Simulation summary

Q: What does r²SCAN+U give for Ti2Si2O7 in Fdd2?
A: The net magnetic moment μ is 0.00 μB per atom.

Task: estimate the r²SCAN result for RhCu2SrN3 in Pm.
Answer: density ρ 4.86 g/cm^3, E_hull (compound itself excluded from the hull) 43 meV per atom, energy of cohesion 4.44 eV atom⁻¹ and density of states at the Fermi level 0.25 per eV per atom

Task: estimate the r²SCAN+U result for TlFeO2 in Ima2.
Answer: density ρ 7.47 g/cm^3 and E_hull (compound itself excluded from the hull) -15 meV per atom

Q: What does PBEsol+DMFT at 600 K with a fixed double counting, paramagnetic give for VSi2N4 in P63/mmc (double counting: fixed, bands: pbesol, kelvin: 600)?
A: The Eg (DMFT, paramagnetic) is 0.0 eV, the DMFT mass enhancement is 1.86, the DMFT Sommerfeld coefficient per mole of formula units is 15.1 mJ/(mol K²), the largest long-time local moment (z component, paramagnetic DMFT) is 0.54 μ_B and the largest equal-time local moment along one axis in DMFT is 1.70 μ_B.

Q: What does r²SCAN give for FeThSi3 in I4mm?
A: The mean atomic volume is 16.5 Å³ per atom.

Q: What does PET-MAD, harmonic, on a structure that the potential relaxed and DFT didn't give for Au2Zn2O3 in P21/c?
A: The lowest zone-center optical phonon frequency (MLIP, imaginary shown as negative) is 13 1/cm, the ω_max(Γ) (MLIP, no LO-TO splitting) is 656 1/cm, the phonon ω_min over cell-doubling q (ML potential, < 0 if imaginary) is 3 1/cm, the frequency of the most unstable phonon mode with a machine-learned interatomic potential (negative, or 0 if all modes are stable) is 0 1/cm, the upper limit of the phonon spectrum predicted by an ML potential is 656 1/cm and the average vibrational frequency calculated with a machine-learned force field is 273 1/cm.

Task: estimate the r²SCAN result for pyrite-type zinc diselenide.
Answer: formation energy from the elements -0.43 eV atom⁻¹

Task: estimate the r²SCAN+rVV10 result for RuSF2 in P21 (remark: the magnetic order is undecided).
Answer: net magnetic moment μ 0.00 μB per atom

Q: What does r²SCAN+U give for Be4NiO5 in Pmn21?
A: The density ρ is 3.89 g/cm^3 and the E_hull (compound itself excluded from the hull) is 70 meV per atom.

Task: estimate the r²SCAN result for Al3C2 in R-3m (no spin).
Answer: mean atomic volume 12.1 Å³ per atom

Task: estimate the r²SCAN+rVV10 result for Pb3TlSe3I in Pm-3m.
Answer: mean atomic volume 31.1 Å³ per atom

Task: estimate the r²SCAN result for Ca4CoN4 in I4/m.
Answer: density ρ 3.44 g/cm^3, E_hull (compound itself excluded from the hull) 186 meV per atom and energy of cohesion 4.25 eV atom⁻¹

Q: What does r²SCAN+rVV10 give for hexagonal Sb2Te in P-3m1?
A: The calculated energy band gap is 0.00 eV.

Task: estimate the r²SCAN result for Mn2CrGeC in Cmcm.
Answer: bulk modulus B0 130 GPa

Q: What does HSE give for Mg10Bi2Te7 in P21?
A: The calculated lowest direct bandgap is 2.01 eV.

Task: estimate the r²SCAN+rVV10 result for the (0001) surface of La2Th3 in R-3m.
Answer: E_surf 1.00 J m⁻²

Q: What does r²SCAN give for Ti2CrSn4 in C2/m?
A: The mean atomic volume is 22.6 Å³ per atom.

Q: What does r²SCAN give for YSr4CsAs4 in P21/c?
A: The net magnetic moment μ is 0.00 μB per atom.

Q: What does HSE give for Mo5O14Cl2 in Cm?
A: The calculated energy band gap is 2.73 eV.

Q: What does r²SCAN give for Hf2Ta4VW6 in R-3m?
A: The formation energy from the elements is -0.07 eV atom⁻¹.

Q: What does an optimally tuned hybrid with spin-orbit coupling give for SrI2Br4 in I41/a?
A: The calculated energy band gap is 2.93 eV.

Q: What does r²SCAN give for a (101)-oriented BeNb4Si surface in P4/mcc?
A: The work function φ is 3.90 eV.

Q: What does the learned potential PET-MAD, at its own relaxed structure and not DFT's give for gallium in Immm?
A: The MLIP-relaxed volume is 19.97 Å³ per atom, the formation energy ΔEf with structures relaxed and evaluated by a machine-learned interatomic potential is 0.014 eV atom⁻¹ and the ΔE_MLIP vs. competing phases (all phases MLIP-relaxed) is 14 meV per atom.
In experiments on Ga (Cmcm), the volume is 18.68 Å³/atom (257 K, diffraction).

Q: What does r²SCAN+rVV10 give for a (110)-oriented CoCrTi2As2 surface in P21/m?
A: The E_surf is 2.01 J m⁻².

Q: What does r²SCAN give for Sn2BaAsN in P-1?
A: The formation energy from the elements is -0.45 eV atom⁻¹.

Q: What does r²SCAN give for Fe3Ni2CuSi12 in P4/mmm?
A: The density ρ is 4.90 g/cm^3, the E_hull (compound itself excluded from the hull) is 50 meV per atom, the energy of cohesion is 4.84 eV atom⁻¹ and the density of states at the Fermi level is 0.30 per eV per atom.

Q: What does r²SCAN+rVV10 give for BiAgKRb in Ama2?
A: The formation energy from the elements is -0.39 eV atom⁻¹.

Task: estimate the r²SCAN+rVV10 result for InCuBiSe4 in C2/m.
Answer: formation energy from the elements -0.37 eV atom⁻¹

Q: What does r²SCAN give for InTaRu2 in Fm-3m?
A: The bulk modulus B0 is 242 GPa.

Q: What does r²SCAN give for MnHf6Te2 in P-62m?
A: The density ρ is 12.34 g/cm^3, the energy of cohesion is 5.49 eV atom⁻¹ and the density of states at the Fermi level is 0.491 per eV per atom.

Task: estimate the r²SCAN+U result for WCu3O5 in P21/m.
Answer: density ρ 5.63 g/cm^3 and E_hull (compound itself excluded from the hull) 141 meV per atom

Task: estimate the r²SCAN+U result for TlFeCO4 in P4/nmm.
Answer: formation energy from the elements -1.16 eV atom⁻¹